Relaxed structures from a DFT study of Pd on Y's site in YOF (R-3m)

They can include metastable forms and reference structures, such as a clean host or a free molecule. Learned potentials proposed many of the starting structures, and made any amorphous part.

A periodic cell (F22O22PdY21, charge +3), relaxed in DD-RSH-CAM with forces of up to 0.17 eV/Å left:
66
Lattice="7.5924 -6.5752 0 -7.5924 -2.1917 6.2998 -1.8981 -7.6711 -6.2998" pbc="T T T"
F -0.086 -8.728 -5.53
Y 3.62 -13.044 -4.833
Y -1.929 -9.917 -4.649
Y 1.835 -9.816 -4.513
O -2.026 -7.575 -4.233
O -0.069 -10.982 -3.985
O 1.878 -7.625 -3.958
O 1.964 -14.143 -3.875
O 3.714 -11.02 -3.917
O -2.697 -7.197 -3.059
O -1.64 -9.506 -2.37
O 5.699 -9.858 -2.274
O -0.182 -6.913 -2.335
O -0.018 -13.142 -2.216
O -5.737 -9.87 -2.244
O 1.861 -9.826 -2.23
Y 5.702 -7.647 -1.752
Y -3.884 -10.962 -1.674
Y 0.029 -10.954 -1.723
Y 3.817 -10.782 -1.671
Y -5.841 -7.761 -1.663
Y 1.931 -7.673 -1.697
Y -0.053 -4.378 -1.71
Pd -1.678 -7.792 -1.612
F 2.32 -12.276 -1.007
F -3.573 -8.567 -0.864
F -2.027 -5.771 -0.886
F -1.944 -11.841 -0.79
F 1.738 -5.543 -0.781
F 3.772 -8.752 -0.709
F -0.029 -2.199 -0.664
F -5.747 -12.016 -0.636
F -7.622 -8.767 -0.645
F -0.142 -8.688 -0.486
F -1.969 -14.113 0.622
F 0.141 -11.143 0.588
F -0.147 -4.399 0.647
F 3.675 -4.389 0.636
F -3.845 -10.915 0.724
F -5.691 -7.694 0.664
F 5.611 -7.661 0.664
F -3.721 -4.324 0.707
F 1.967 -7.63 0.764
F -1.917 -7.632 1.008
Y -7.532 -8.751 1.669
Y -1.901 -12.072 1.763
Y -3.757 -8.74 1.782
Y -0.009 -8.713 1.818
Y 3.804 -8.745 1.807
Y -5.711 -5.472 1.817
Y -1.936 -5.489 1.809
Y 1.868 -5.483 1.807
O -1.856 -9.926 2.3
O 1.895 -9.86 2.33
O -3.868 -6.538 2.338
O -7.603 -6.668 2.37
O 0.009 -6.516 2.356
O -1.842 -3.221 2.417
O -3.791 -8.765 4.007
O -5.774 -5.473 4.037
O -1.968 -5.446 4.041
O -0.019 -8.727 4.054
Y -3.869 -6.559 4.544
Y -0.049 -6.524 4.571
Y -5.747 -3.302 4.575
F -1.957 -7.635 5.572

A periodic cell (F22O22PdY21, charge +2, net moment 1 μB), relaxed in DD-RSH-CAM with forces of up to 0.24 eV/Å left:
66
Lattice="7.5924 -6.5752 0 -7.5924 -2.1917 6.2998 -1.8981 -7.6711 -6.2998" pbc="T T T"
F -0.078 -8.762 -5.545
Y 3.717 -13.128 -4.637
Y -1.884 -9.876 -4.601
Y 1.888 -9.867 -4.525
O 1.863 -7.635 -3.971
O 1.947 -14.191 -3.919
O 3.792 -11.065 -3.945
O -0.05 -10.93 -3.874
O -1.939 -7.583 -3.901
O 5.695 -9.775 -2.36
O -0.017 -13.195 -2.261
O 1.989 -9.873 -2.329
O -1.806 -9.439 -2.23
O -0.2 -6.896 -2.219
O -3.649 -6.725 -2.194
Pd -1.906 -7.609 -2.003
Y 5.701 -7.618 -1.795
Y -3.927 -10.99 -1.672
Y 0.133 -10.979 -1.656
Y 3.868 -10.903 -1.705
Y -5.743 -7.757 -1.682
Y 1.969 -7.749 -1.684
Y -0.019 -4.299 -1.686
F -1.928 -11.848 -0.887
F 1.757 -5.542 -0.877
F 2.007 -12.078 -0.803
F -5.732 -12.009 -0.664
F -7.571 -8.812 -0.655
F 3.823 -8.783 -0.676
F -1.856 -5.206 -0.658
F -0.008 -2.199 -0.692
F -4.085 -8.98 -0.582
F 0.379 -9.014 -0.513
F -1.875 -7.673 0.113
F -1.881 -14.191 0.629
F 0.005 -11.225 0.711
F -5.773 -7.604 0.708
F 2.02 -7.553 0.746
F 5.747 -7.642 0.712
F 3.682 -4.388 0.682
F 0.089 -4.322 0.738
F -3.8 -11.099 0.791
F -3.801 -4.348 0.766
Y -1.894 -12.069 1.747
Y -7.549 -8.759 1.674
Y -3.808 -8.792 1.697
Y 0.015 -8.744 1.692
Y -1.911 -5.436 1.72
Y 3.792 -8.749 1.75
Y -5.69 -5.493 1.762
Y 1.882 -5.471 1.81
O -1.875 -9.796 2.207
O -3.755 -6.623 2.244
O 1.855 -9.855 2.261
O -0.064 -6.568 2.255
O -7.598 -6.705 2.433
O -1.813 -3.242 2.388
O -3.867 -2.22 3.949
O -3.784 -8.789 3.996
O -0.015 -8.727 4.003
O -5.689 -5.458 3.982
O -1.962 -5.481 4.006
Y -3.825 -6.602 4.521
Y -0.049 -6.55 4.532
Y -5.736 -3.28 4.516
F -1.939 -7.644 5.643

A periodic cell (F22O22PdY21, charge +1, net moment 2 μB), relaxed in DD-RSH-CAM with forces of up to 0.21 eV/Å left:
66
Lattice="7.5924 -6.5752 0 -7.5924 -2.1917 6.2998 -1.8981 -7.6711 -6.2998" pbc="T T T"
F -0.082 -8.751 -5.559
Y 3.755 -13.138 -4.59
Y -1.889 -9.905 -4.571
Y 1.898 -9.869 -4.532
O 3.794 -11.038 -3.967
O 1.865 -7.641 -3.983
O 1.948 -14.204 -3.94
O -0.016 -10.938 -3.92
O -1.904 -7.662 -3.863
O 5.691 -9.782 -2.365
O -0.014 -13.181 -2.282
O 1.972 -9.863 -2.318
O -1.895 -9.687 -2.242
O -3.627 -6.676 -2.228
O -0.154 -6.687 -2.242
Pd -1.898 -7.67 -1.971
Y 5.696 -7.626 -1.785
Y -3.863 -10.961 -1.707
Y 0.077 -10.957 -1.692
Y 3.865 -10.927 -1.716
Y -5.706 -7.734 -1.702
Y 1.922 -7.711 -1.707
Y -0.032 -4.346 -1.711
F 1.972 -12.076 -0.791
F -1.918 -11.988 -0.767
F 1.824 -5.505 -0.793
F -5.725 -12.019 -0.667
F -7.567 -8.792 -0.669
F 3.828 -8.771 -0.675
F -0.015 -2.214 -0.694
F -4.075 -8.947 -0.59
F 0.286 -8.94 -0.581
F -1.875 -5.143 -0.601
F -1.898 -7.657 0.191
F -1.887 -14.278 0.684
F 0.009 -11.12 0.706
F -5.764 -7.607 0.717
F 1.993 -7.585 0.735
F 5.761 -7.634 0.72
F 3.733 -4.386 0.693
F 0.095 -4.343 0.747
F -3.8 -11.062 0.772
F -3.851 -4.356 0.752
Y -1.896 -12.059 1.731
Y -3.809 -8.775 1.694
Y 0.006 -8.751 1.683
Y 3.79 -8.759 1.747
Y -7.561 -8.745 1.716
Y -1.91 -5.46 1.703
Y -5.696 -5.484 1.756
Y 1.895 -5.475 1.782
O -1.886 -9.798 2.219
O 1.857 -9.848 2.275
O -3.759 -6.61 2.255
O -0.051 -6.583 2.258
O -1.858 -3.274 2.329
O -7.602 -6.639 2.372
O -3.796 -8.785 3.993
O -0.012 -8.743 4.003
O -5.688 -5.466 3.982
O -1.938 -5.474 4.003
O -3.846 -2.221 3.954
Y -3.813 -6.593 4.529
Y -0.035 -6.561 4.532
Y -5.728 -3.284 4.532
F -1.929 -7.649 5.636

A periodic cell (F22O22PdY21, net moment 1 μB), relaxed in DD-RSH-CAM with forces of up to 0.12 eV/Å left:
66
Lattice="7.5924 -6.5752 0 -7.5924 -2.1917 6.2998 -1.8981 -7.6711 -6.2998" pbc="T T T"
F -0.021 -8.776 -5.616
Y -1.897 -9.925 -4.641
Y 3.747 -13.127 -4.509
Y 1.909 -9.856 -4.542
O 0.009 -10.961 -3.971
O 3.801 -10.929 -4.021
O -1.866 -7.679 -3.985
O 1.901 -7.659 -4.01
O -3.985 -6.471 -2.366
O 0.024 -13.164 -2.284
O 1.91 -9.853 -2.269
O -1.86 -9.83 -2.343
O 5.702 -9.839 -2.321
O -0.007 -6.632 -2.345
Pd -1.281 -8.031 -2.174
Y 0.073 -11.028 -1.717
Y 3.829 -11.007 -1.732
Y -3.85 -10.949 -1.724
Y -5.64 -7.686 -1.75
Y 1.992 -7.683 -1.738
Y 5.689 -7.653 -1.749
Y -0.05 -4.359 -1.725
F -5.699 -12.039 -0.684
F -1.892 -12.021 -0.742
F -7.588 -8.785 -0.687
F 3.825 -8.732 -0.68
F 1.866 -5.514 -0.744
F -0.022 -2.202 -0.696
F 1.867 -12.026 -0.633
F -3.945 -8.873 -0.635
F -0.065 -8.754 -0.638
F -1.875 -5.29 -0.613
F -1.889 -14.268 0.687
F -3.782 -10.995 0.7
F -0.026 -10.965 0.702
F 1.874 -7.687 0.661
F -5.724 -7.639 0.698
F 5.753 -7.647 0.708
F -3.832 -4.361 0.725
F 0.073 -4.363 0.699
F 3.765 -4.381 0.702
F -1.914 -7.647 0.882
Y -7.537 -8.732 1.643
Y -1.91 -12.044 1.745
Y 3.786 -8.783 1.734
Y -3.768 -8.741 1.695
Y -1.915 -5.501 1.723
Y -0.039 -8.739 1.75
Y -5.713 -5.463 1.763
Y 1.904 -5.494 1.755
O -1.905 -9.872 2.306
O 1.866 -9.851 2.3
O -7.598 -6.606 2.324
O 3.77 -6.62 2.259
O -3.838 -6.55 2.318
O 0.016 -6.547 2.32
O -1.865 -3.282 2.305
O -3.786 -8.759 3.99
O -0.018 -8.747 4.014
O -5.727 -5.462 4.026
O -1.922 -5.471 4.006
O -3.813 -2.228 3.967
Y -5.709 -3.277 4.538
Y -3.813 -6.566 4.555
Y -0.018 -6.556 4.556
F -1.923 -7.65 5.605

A periodic cell (F22O22PdY21, charge -1), relaxed in DD-RSH-CAM:
66
Lattice="7.5924 -6.5752 0 -7.5924 -2.1917 6.2998 -1.8981 -7.6711 -6.2998" pbc="T T T"
F 0 -8.787 -5.619
Y -1.899 -9.917 -4.594
Y 3.776 -13.143 -4.484
Y 1.909 -9.858 -4.545
O 0.027 -10.976 -3.992
O 3.809 -10.925 -4.015
O -1.852 -7.697 -4.013
O 1.92 -7.665 -4.025
O -4.041 -6.442 -2.362
O 0.007 -13.162 -2.288
O -1.914 -9.951 -2.335
O 1.906 -9.848 -2.28
O 5.688 -9.831 -2.312
Pd -1.111 -8.131 -2.256
O 0.064 -6.525 -2.334
Y 1.953 -7.658 -1.76
Y 0.034 -11.007 -1.741
Y 3.808 -10.992 -1.726
Y -3.826 -10.927 -1.736
Y -5.661 -7.681 -1.739
Y 5.682 -7.654 -1.74
Y -0.06 -4.382 -1.726
F -5.703 -12.05 -0.683
F -1.885 -12.079 -0.694
F -7.601 -8.784 -0.679
F -0.022 -8.767 -0.652
F 3.811 -8.72 -0.676
F 1.917 -5.486 -0.688
F -0.026 -2.189 -0.684
F 1.828 -12.022 -0.622
F -3.996 -8.868 -0.61
F -1.905 -5.249 -0.586
F -1.898 -14.278 0.704
F -3.776 -10.998 0.691
F -0.045 -10.932 0.703
F 1.863 -7.681 0.669
F 5.727 -7.652 0.71
F -5.743 -7.626 0.719
F -3.877 -4.356 0.718
F 0.065 -4.367 0.71
F 3.804 -4.382 0.711
F -1.915 -7.646 0.901
Y -1.915 -12.037 1.745
Y 3.77 -8.783 1.734
Y -7.555 -8.736 1.7
Y -3.774 -8.733 1.694
Y -1.922 -5.496 1.721
Y 1.91 -5.494 1.749
Y -0.051 -8.735 1.751
Y -5.732 -5.454 1.762
O -1.918 -9.864 2.314
O 1.849 -9.847 2.309
O -7.618 -6.565 2.3
O 3.767 -6.624 2.266
O -3.846 -6.541 2.317
O 0.014 -6.545 2.321
O -1.909 -3.289 2.272
O -0.022 -8.75 4.014
O -3.795 -8.746 3.993
O -5.729 -5.467 4.027
O -1.914 -5.468 4.007
O -3.827 -2.224 3.97
Y -3.81 -6.555 4.56
Y -0.02 -6.559 4.563
Y -5.715 -3.282 4.555
F -1.917 -7.657 5.6

A periodic cell (F22O22PdY21, charge -2, net moment 1 μB), relaxed in DD-RSH-CAM with forces of up to 0.11 eV/Å left:
66
Lattice="7.5924 -6.5752 0 -7.5924 -2.1917 6.2998 -1.8981 -7.6711 -6.2998" pbc="T T T"
F 0.077 -8.826 -5.639
Y -1.873 -9.893 -4.557
Y 1.952 -9.876 -4.554
Y 3.809 -13.156 -4.542
O -1.866 -7.685 -4.242
O 0.068 -10.963 -4.004
O 3.847 -10.968 -3.999
O 1.948 -7.712 -4.025
O 0.251 -6.449 -2.352
O 0.02 -13.157 -2.272
O -1.86 -10.092 -2.339
O -5.71 -9.889 -2.31
O 1.942 -9.874 -2.32
O 5.699 -9.834 -2.299
O -3.959 -6.46 -2.305
Pd -2.543 -8.066 -2.184
Y -3.789 -10.987 -1.757
Y 3.829 -10.956 -1.717
Y 0.045 -10.941 -1.721
Y -5.694 -7.681 -1.729
Y 1.885 -7.677 -1.73
Y 5.695 -7.672 -1.73
Y -0.011 -4.42 -1.722
F -5.657 -12.081 -0.709
F -1.893 -12.096 -0.678
F -7.583 -8.787 -0.693
F 3.795 -8.786 -0.669
F -0.007 -2.167 -0.667
F 1.865 -12.024 -0.624
F 0.205 -8.876 -0.594
F 1.966 -5.437 -0.609
F -1.885 -5.251 -0.576
F -3.99 -8.884 -0.529
F -1.876 -14.211 0.676
F -3.754 -11.031 0.699
F -0.038 -10.982 0.73
F 5.638 -7.7 0.677
F -5.743 -7.624 0.737
F 1.936 -7.636 0.728
F -3.857 -4.381 0.743
F 0.069 -4.364 0.736
F 3.858 -4.384 0.707
F -1.905 -7.663 0.903
Y -1.891 -12.052 1.748
Y -0.025 -8.743 1.719
Y -1.902 -5.509 1.722
Y -7.563 -8.761 1.803
Y -3.777 -8.757 1.762
Y 3.791 -8.774 1.751
Y -5.727 -5.47 1.771
Y 1.929 -5.473 1.768
O -1.902 -9.868 2.319
O 1.865 -9.854 2.309
O -3.833 -6.56 2.329
O 0.036 -6.553 2.315
O 3.797 -6.593 2.308
O -7.618 -6.54 2.313
O -1.916 -3.312 2.278
O -3.782 -8.76 4.032
O -0.008 -8.758 4.015
O -5.701 -5.465 4.033
O -1.892 -5.505 4.004
Y -3.805 -6.578 4.567
Y 0.013 -6.568 4.571
Y -5.706 -3.282 4.565
F -1.882 -7.671 5.627

A periodic cell (F22O22PdY21, charge -3), relaxed in DD-RSH-CAM:
66
Lattice="7.5924 -6.5752 0 -7.5924 -2.1917 6.2998 -1.8981 -7.6711 -6.2998" pbc="T T T"
F 0.178 -8.921 -5.696
Y 1.977 -9.892 -4.554
O -1.773 -7.633 -4.589
Y 3.864 -13.222 -4.496
Y -1.869 -9.819 -4.547
O 0.08 -10.963 -3.987
O 3.871 -11.024 -3.962
O 1.954 -7.708 -4.011
O -1.848 -10.037 -2.359
O 0.248 -6.444 -2.359
O 0.031 -13.161 -2.265
O 1.952 -9.87 -2.329
O 5.694 -9.824 -2.279
O -3.956 -6.493 -2.261
Pd -2.724 -8.162 -2.208
Y -3.788 -10.916 -1.772
Y 3.825 -10.978 -1.71
Y 0.038 -10.936 -1.73
Y -5.656 -7.746 -1.729
Y 1.875 -7.677 -1.735
Y 5.703 -7.662 -1.716
Y -0.004 -4.422 -1.705
F -5.571 -12.091 -0.725
F -1.892 -12.022 -0.739
F -7.551 -8.799 -0.689
F 3.773 -8.8 -0.68
F -0.015 -2.159 -0.679
F 1.867 -11.964 -0.621
F 0.217 -8.882 -0.586
F 1.964 -5.431 -0.612
F -1.874 -5.244 -0.567
F -4.425 -9.153 -0.325
F -1.817 -14.073 0.623
F -0.062 -10.99 0.737
F 5.597 -7.72 0.655
F 1.936 -7.627 0.717
F 3.86 -4.382 0.711
F 0.083 -4.347 0.737
F -3.697 -11.11 0.794
F -5.777 -7.518 0.763
F -3.849 -4.387 0.756
F -1.928 -7.671 0.904
Y 3.788 -8.775 1.737
Y -0.029 -8.736 1.72
Y -1.889 -5.495 1.733
Y -1.886 -12.056 1.775
Y -3.775 -8.759 1.787
Y -7.532 -8.729 1.773
Y -5.726 -5.455 1.782
Y 1.945 -5.461 1.778
O -1.894 -9.851 2.343
O 1.832 -9.855 2.288
O -3.826 -6.558 2.345
O 0.046 -6.551 2.303
O 3.789 -6.598 2.298
O -1.915 -3.314 2.264
O -7.608 -6.513 2.356
O -3.867 -2.259 3.925
O -0.003 -8.739 4.019
O -1.869 -5.507 3.989
O -3.779 -8.755 4.053
O -5.681 -5.454 4.051
Y -3.777 -6.558 4.58
Y 0.023 -6.543 4.58
Y -5.713 -3.278 4.571
F -1.864 -7.657 5.641

A periodic cell (F22O22PdY21, charge -1), relaxed in HSE06:
66
Lattice="7.5924 -6.5752 0 -7.5924 -2.1917 6.2998 -1.8981 -7.6711 -6.2998" pbc="T T T"
F -0.019 -8.752 -5.604
Y 3.77 -13.124 -4.586
Y -1.886 -9.914 -4.593
Y 1.931 -9.855 -4.553
O 3.824 -10.954 -4.024
O 0.035 -10.939 -3.999
O -1.917 -7.694 -4.012
O 1.943 -7.702 -4.03
O 0.215 -6.465 -2.351
O 0.009 -13.133 -2.285
O -1.874 -9.957 -2.324
O -5.697 -9.872 -2.287
O 1.949 -9.876 -2.314
O 5.697 -9.835 -2.323
Pd -2.679 -8.131 -2.253
O -3.84 -6.51 -2.317
Y -3.814 -11.012 -1.763
Y 0.051 -10.908 -1.722
Y 3.856 -10.947 -1.726
Y -5.733 -7.663 -1.736
Y 1.878 -7.667 -1.733
Y 5.699 -7.668 -1.748
Y -0.015 -4.423 -1.74
F -5.696 -12.06 -0.689
F -1.909 -12.084 -0.696
F 1.895 -12.056 -0.684
F -7.578 -8.752 -0.698
F 3.824 -8.771 -0.671
F -0.013 -2.175 -0.676
F 0.177 -8.85 -0.617
F -3.797 -8.759 -0.643
F 1.95 -5.446 -0.638
F -1.884 -5.282 -0.605
F -1.89 -14.291 0.699
F -3.777 -10.954 0.656
F -0.015 -10.989 0.697
F -5.689 -7.666 0.704
F 5.685 -7.66 0.69
F 1.946 -7.627 0.722
F -3.852 -4.373 0.713
F 0.063 -4.364 0.72
F 3.825 -4.377 0.701
F -1.896 -7.662 0.867
Y -1.887 -12.044 1.732
Y -0.02 -8.737 1.7
Y -1.903 -5.515 1.695
Y -7.555 -8.759 1.819
Y -3.766 -8.751 1.756
Y 3.797 -8.763 1.751
Y -5.712 -5.466 1.755
Y 1.909 -5.463 1.755
O -1.889 -9.875 2.305
O 1.884 -9.843 2.302
O -3.826 -6.553 2.314
O 0.03 -6.551 2.311
O 3.792 -6.567 2.313
O -7.609 -6.549 2.276
O -1.906 -3.309 2.277
O -3.781 -8.759 4.01
O -0.008 -8.75 4.007
O -5.707 -5.46 4.012
O -1.908 -5.497 3.996
Y -3.819 -6.575 4.553
Y 0.004 -6.568 4.555
Y -5.717 -3.278 4.554
F -1.901 -7.656 5.614

A periodic cell (F22O22PdY21, charge -1), relaxed in DD-RSH-CAM with forces of up to 0.11 eV/Å left:
66
Lattice="7.5924 -6.5752 0 -7.5924 -2.1917 6.2998 -1.8981 -7.6711 -6.2998" pbc="T T T"
F -0.025 -8.748 -5.604
Y 3.772 -13.123 -4.592
Y -1.888 -9.915 -4.596
Y 1.932 -9.86 -4.553
O 3.827 -10.956 -4.016
O 0.034 -10.941 -4.005
O -1.929 -7.699 -4.007
O 1.944 -7.71 -4.035
O 0.246 -6.447 -2.356
O 0.01 -13.129 -2.291
O -1.884 -9.955 -2.333
O -5.695 -9.866 -2.291
O 1.95 -9.884 -2.315
O 5.699 -9.84 -2.322
Pd -2.682 -8.134 -2.254
O -3.847 -6.521 -2.322
Y -3.818 -11.015 -1.759
Y 5.701 -7.673 -1.753
Y 3.857 -10.953 -1.726
Y 0.045 -10.906 -1.726
Y -5.739 -7.658 -1.74
Y 1.887 -7.674 -1.738
Y -0.008 -4.414 -1.738
F -1.913 -12.086 -0.702
F 1.89 -12.061 -0.681
F -5.688 -12.044 -0.681
F -3.786 -8.766 -0.651
F 3.822 -8.771 -0.675
F -7.592 -8.75 -0.715
F -0.003 -2.175 -0.68
F 0.198 -8.861 -0.611
F 1.961 -5.443 -0.628
F -1.885 -5.253 -0.587
F -1.893 -14.287 0.699
F -3.767 -10.957 0.665
F -0.019 -10.988 0.693
F -5.694 -7.682 0.691
F 5.69 -7.674 0.687
F 1.939 -7.636 0.721
F -3.863 -4.366 0.718
F 0.069 -4.36 0.723
F 3.838 -4.363 0.704
F -1.893 -7.658 0.906
Y -1.884 -12.042 1.736
Y 3.795 -8.759 1.749
Y -0.017 -8.739 1.705
Y -1.902 -5.51 1.704
Y -7.556 -8.764 1.824
Y -3.767 -8.753 1.755
Y -5.713 -5.464 1.751
Y 1.913 -5.466 1.751
O -1.891 -9.876 2.305
O 1.884 -9.846 2.303
O -3.833 -6.551 2.313
O 3.795 -6.564 2.304
O -7.604 -6.549 2.276
O 0.035 -6.545 2.313
O -1.913 -3.311 2.285
O -3.778 -8.758 4.008
O -0.008 -8.75 4.005
O -5.703 -5.46 4.013
O -1.915 -5.5 4.001
Y -3.821 -6.579 4.551
Y 0.008 -6.566 4.556
Y -5.714 -3.274 4.551
F -1.901 -7.669 5.618

A periodic cell (F22O22PdY21, charge -2, atomic moments summing to 1 μB), relaxed in r2SCAN:
66
Lattice="7.5924 -6.5752 0 -7.5924 -2.1917 6.2998 -1.8981 -7.6711 -6.2998" pbc="T T T"
F 0.053 -8.8 -5.633
Y -1.895 -9.871 -4.552
Y 3.788 -13.138 -4.507
Y 1.919 -9.856 -4.546
O -1.911 -7.661 -4.262
O 0.037 -10.961 -4.005
O 3.827 -10.929 -4.018
O 1.932 -7.669 -4.031
O 0.016 -13.142 -2.261
O -1.936 -10.053 -2.317
O -5.729 -9.883 -2.314
O 1.935 -9.868 -2.3
O 5.69 -9.814 -2.292
O -3.953 -6.479 -2.334
O 0.155 -6.441 -2.295
Pd -1.195 -8.071 -2.241
Y 3.824 -10.999 -1.723
Y -3.821 -10.942 -1.728
Y 0.022 -10.943 -1.73
Y -5.638 -7.664 -1.721
Y 1.908 -7.673 -1.742
Y 5.674 -7.651 -1.716
Y -0.037 -4.362 -1.701
F -5.685 -12.057 -0.68
F -1.904 -12.07 -0.665
F -7.591 -8.773 -0.661
F 3.776 -8.756 -0.678
F -0.019 -2.168 -0.655
F 1.867 -12.02 -0.629
F -3.96 -8.851 -0.611
F 1.94 -5.442 -0.642
F -1.893 -5.28 -0.592
F 0.173 -8.858 -0.53
F -1.876 -14.197 0.676
F -3.774 -10.983 0.698
F -0.036 -10.987 0.72
F 5.634 -7.687 0.669
F -5.733 -7.623 0.721
F 1.917 -7.622 0.708
F -3.861 -4.368 0.718
F 0.052 -4.366 0.728
F 3.82 -4.376 0.703
F -1.894 -7.647 0.828
Y -1.902 -12.037 1.742
Y 3.769 -8.768 1.732
Y -3.771 -8.737 1.7
Y -1.909 -5.492 1.713
Y -7.577 -8.75 1.753
Y -0.038 -8.73 1.751
Y -5.729 -5.461 1.758
Y 1.918 -5.473 1.765
O -1.907 -9.85 2.315
O 1.852 -9.848 2.302
O 3.783 -6.601 2.293
O -7.615 -6.544 2.313
O -3.833 -6.548 2.315
O 0.019 -6.545 2.323
O -1.932 -3.289 2.267
O -3.794 -8.745 4.019
O -0.017 -8.745 4.043
O -5.708 -5.452 4.035
O -1.904 -5.481 4.015
Y -3.805 -6.563 4.576
Y 0.004 -6.547 4.587
Y -5.712 -3.266 4.578
F -1.901 -7.646 5.627
